Simulation summary

1. AlYS3 in Pnma, no. 62: DFT (r2SCAN) band gap pressure coefficient 8.3 meV/GPa, calculated volumetric deformation potential of the energy gap -0.74 eV, calculated V(∂E_g^dir/∂V) -1.63 eV, bulk modulus −V(∂P/∂V) 90.0 GPa
2. V2NbBa3O9 in Cm, no. 8: r2SCAN+U band gap pressure coefficient -18.2 meV/GPa, calculated volumetric deformation potential of the energy gap 2.86 eV, calculated V(∂E_g^dir/∂V) 2.83 eV, logarithmic derivative of the magnetic moment with respect to volume 0.43, bulk modulus −V(∂P/∂V) 157 GPa
3. IrCrYO6 in P-31c, no. 163: r2SCAN+U band gap pressure coefficient -5.6 meV/GPa, calculated volumetric deformation potential of the energy gap 0.89 eV, calculated V(∂E_g^dir/∂V) 0.04 eV, logarithmic derivative of the magnetic moment with respect to volume 0.53, bulk modulus −V(∂P/∂V) 157 GPa
4. PbBiO5As in C2/m, no. 12: DFT (r2SCAN) band gap pressure coefficient 19.1 meV/GPa, calculated volumetric deformation potential of the energy gap -1.30 eV, calculated V(∂E_g^dir/∂V) -2.10 eV, bulk modulus −V(∂P/∂V) 67.8 GPa
5. Eu2CsI5 in P21/c, no. 14: r2SCAN+rVV10 band gap pressure coefficient -111 meV/GPa, calculated volumetric deformation potential of the energy gap 2.30 eV, calculated V(∂E_g^dir/∂V) 2.32 eV, logarithmic derivative of the magnetic moment with respect to volume 0.00, bulk modulus −V(∂P/∂V) 20.7 GPa
6. MgCa2P2 in Cmc21, no. 36: DFT (r2SCAN) band gap pressure coefficient -42.6 meV/GPa, calculated volumetric deformation potential of the energy gap 2.20 eV, bulk modulus −V(∂P/∂V) 51.7 GPa
7. ordered Mg0.5Hg0.5Te in R3m, no. 160: r2SCAN+rVV10 band gap pressure coefficient 66.7 meV/GPa, calculated volumetric deformation potential of the energy gap -2.71 eV, calculated V(∂E_g^dir/∂V) -2.71 eV, bulk modulus −V(∂P/∂V) 40.6 GPa
8. WMnLa3O6S3 in P63/m, no. 176: DFT (r2SCAN) band gap pressure coefficient 2.9 meV/GPa, calculated volumetric deformation potential of the energy gap -0.31 eV, calculated V(∂E_g^dir/∂V) -0.31 eV, logarithmic derivative of the magnetic moment with respect to volume 0.35, bulk modulus −V(∂P/∂V) 108 GPa
9. Fe2Ba3TeO9 in P63mc, no. 186: r2SCAN+U band gap pressure coefficient 17.2 meV/GPa, calculated volumetric deformation potential of the energy gap -2.11 eV, calculated V(∂E_g^dir/∂V) -2.11 eV, logarithmic derivative of the magnetic moment with respect to volume 0.02, bulk modulus −V(∂P/∂V) 122 GPa
10. IrSc2BiO8 in Cmmm, no. 65: DFT (r2SCAN) band gap pressure coefficient 0.6 meV/GPa, calculated volumetric deformation potential of the energy gap -0.11 eV, calculated V(∂E_g^dir/∂V) 0.03 eV, logarithmic derivative of the magnetic moment with respect to volume 0.26, bulk modulus −V(∂P/∂V) 176 GPa
11. Sr6Sb2AsP in P21/c, no. 14: r2SCAN+rVV10 band gap pressure coefficient 45.5 meV/GPa, calculated volumetric deformation potential of the energy gap -1.56 eV, calculated V(∂E_g^dir/∂V) -1.56 eV, bulk modulus −V(∂P/∂V) 34.3 GPa
12. IrPSe in P213, no. 198: DFT (r2SCAN) band gap pressure coefficient -11.9 meV/GPa, calculated volumetric deformation potential of the energy gap 2.22 eV, calculated V(∂E_g^dir/∂V) -2.34 eV, bulk modulus −V(∂P/∂V) 187 GPa
13. rhombohedral Bi2Se3 in R-3m: r2SCAN+rVV10 band gap pressure coefficient -136 meV/GPa, calculated volumetric deformation potential of the energy gap 4.19 eV, calculated V(∂E_g^dir/∂V) 4.19 eV, bulk modulus −V(∂P/∂V) 30.9 GPa [measured: bulk modulus 32.9 GPa (powder, equation-of-state fit)]
14. magnesium sulphide in P42/mnm, no. 136: DFT (r2SCAN) band gap pressure coefficient 74.8 meV/GPa, calculated volumetric deformation potential of the energy gap -3.97 eV, calculated V(∂E_g^dir/∂V) -3.97 eV, bulk modulus −V(∂P/∂V) 53.0 GPa [measured: MgS (Fm-3m): bulk modulus 78.9 GPa (powder, high-pressure equation of state)]
15. Ce2SbON in I-4m2: DFT (r2SCAN) band gap pressure coefficient 13.7 meV/GPa, calculated volumetric deformation potential of the energy gap -1.08 eV, calculated V(∂E_g^dir/∂V) -1.08 eV, bulk modulus −V(∂P/∂V) 79.2 GPa
16. C8H12MnN2O4S in Pmc21, no. 26: r2SCAN+rVV10 band gap pressure coefficient -159 meV/GPa, calculated volumetric deformation potential of the energy gap 4.39 eV, logarithmic derivative of the magnetic moment with respect to volume 0.01, bulk modulus −V(∂P/∂V) 27.6 GPa
17. MoTeSe in P63mc, no. 186: r2SCAN+rVV10 band gap pressure coefficient -77.6 meV/GPa, calculated volumetric deformation potential of the energy gap 2.94 eV, calculated V(∂E_g^dir/∂V) -0.87 eV, bulk modulus −V(∂P/∂V) 37.9 GPa
18. Y2O6Se in I41/acd, no. 142: DFT (r2SCAN) band gap pressure coefficient -11.6 meV/GPa, calculated volumetric deformation potential of the energy gap 1.46 eV, calculated V(∂E_g^dir/∂V) 1.01 eV, bulk modulus −V(∂P/∂V) 126 GPa
19. SnGa4Ba4Se12 in P-421c, no. 114: r2SCAN+rVV10 band gap pressure coefficient 41.6 meV/GPa, calculated volumetric deformation potential of the energy gap -1.52 eV, calculated V(∂E_g^dir/∂V) -1.58 eV, bulk modulus −V(∂P/∂V) 36.5 GPa
20. NdMnSbO in P4/nmm: DFT (r2SCAN) (remark: 4f levels left out; 4f moments left out) band gap pressure coefficient -7.8 meV/GPa, calculated volumetric deformation potential of the energy gap 0.52 eV, calculated V(∂E_g^dir/∂V) 0.92 eV, logarithmic derivative of the magnetic moment with respect to volume 0.30, bulk modulus −V(∂P/∂V) 66.4 GPa
21. CaV2O5 in Pmmn: r2SCAN+U band gap pressure coefficient -12.7 meV/GPa, calculated volumetric deformation potential of the energy gap 0.89 eV, calculated V(∂E_g^dir/∂V) 0.72 eV, logarithmic derivative of the magnetic moment with respect to volume 0.23, bulk modulus −V(∂P/∂V) 70.5 GPa
22. CoSnP2O8 in P21/m, no. 11: r2SCAN+U band gap pressure coefficient 17.9 meV/GPa, calculated volumetric deformation potential of the energy gap -0.90 eV, calculated V(∂E_g^dir/∂V) -1.00 eV, logarithmic derivative of the magnetic moment with respect to volume 0.00, bulk modulus −V(∂P/∂V) 50.3 GPa
23. FeCrV4O12 in C2: r2SCAN+U band gap pressure coefficient -11.0 meV/GPa, calculated volumetric deformation potential of the energy gap 0.74 eV, calculated V(∂E_g^dir/∂V) -0.06 eV, logarithmic derivative of the magnetic moment with respect to volume 0.14, bulk modulus −V(∂P/∂V) 67.8 GPa
24. MgBa2S3 in Pnma, no. 62: r2SCAN+rVV10 band gap pressure coefficient -36.7 meV/GPa, calculated volumetric deformation potential of the energy gap 1.74 eV, calculated V(∂E_g^dir/∂V) 1.74 eV, bulk modulus −V(∂P/∂V) 47.4 GPa